Computed values

Q: What does r2SCAN-L give for Pt2Ge3 (platinum germanide) [P6_3/mmc]?
A: The density of electronic states g(E) within roughly 0.2 eV on either side of the Fermi level is 0.390 states/eV per atom.

Task: estimate the AM05 result for Ta2Se3 (tantalum selenide) [P2_1/m] (+1.5% (100) biaxial strain, out-of-plane dimension fixed).
Answer: density of electronic states g(E) within roughly 0.2 eV on either side of the Fermi level 0.470 states/eV per atom

Task: estimate the LDA result for VMn2Si [P4/mmm].
Answer: density of electronic states g(E) within roughly 0.2 eV on either side of the Fermi level 0.939 states/eV per atom, mean magnitude of the group velocity on the Fermi surface 2.376 10⁵ m/s, spin polarisation of the electronic states near the Fermi level -20.30 % and largest single-site spin moment (m_max) 0.280 μB

Task: estimate the PBEsol result for monoclinic BaBiO3 [C2/m] (+1.5% (001) biaxial strain).
Answer: density of electronic states g(E) within roughly 0.2 eV on either side of the Fermi level 0.066 states/eV per atom, E(ε) − E(0) 3.546 meV per atom and mean in-plane stress σ∥ (positive = tensile) 2.482 GPa

Task: estimate the PBEsol result for the Ti-Cu compound Ti3Cu4 [I4/mmm].
Answer: density of electronic states g(E) within roughly 0.2 eV on either side of the Fermi level 0.551 states/eV per atom, spin polarisation of the electronic states near the Fermi level 3.65 % and largest single-site spin moment (m_max) 0.224 μB
Measurements on it find an ordered moment of 0.17 μB (single crystal, for Ti, 5 K, single-crystal neutron diffraction).

Task: estimate the r2SCAN result for Nb2InO6 (niobium indium oxide) [C2/m].
Answer: density of electronic states g(E) within roughly 0.2 eV on either side of the Fermi level 0.343 states/eV per atom

Task: estimate the LDA result for the Ti-Sn compound Ti2Sn [P6_3/mmc] (+3% strain applied along the [11-20] axis).
Answer: density of electronic states g(E) within roughly 0.2 eV on either side of the Fermi level 0.723 states/eV per atom

Task: estimate the LDA result for Zr2CN [C2/m].
Answer: density of electronic states g(E) within roughly 0.2 eV on either side of the Fermi level 0.258 states/eV per atom